Calculated properties

Pt5Cu3 (R-3m, No. 166) by MACE-MPA-0 (machine-learned potential) → C44 59.79 GPa, Poisson's ratio ν_H in the Hill approximation 0.346, longitudinal acoustic velocity (polycrystalline average) 4.306 km s⁻¹, shear sound speed (polycrystalline) 2.091 km s⁻¹, elastic-constant Debye temperature T_D 287.7 K
CsCl-type IrGa (Pm-3m, No. 221) by DFT-PBEsol → average volume per atom 13.7 Å³ per atom; vs lab value: volume = 13.55 Å³/atom (diffraction)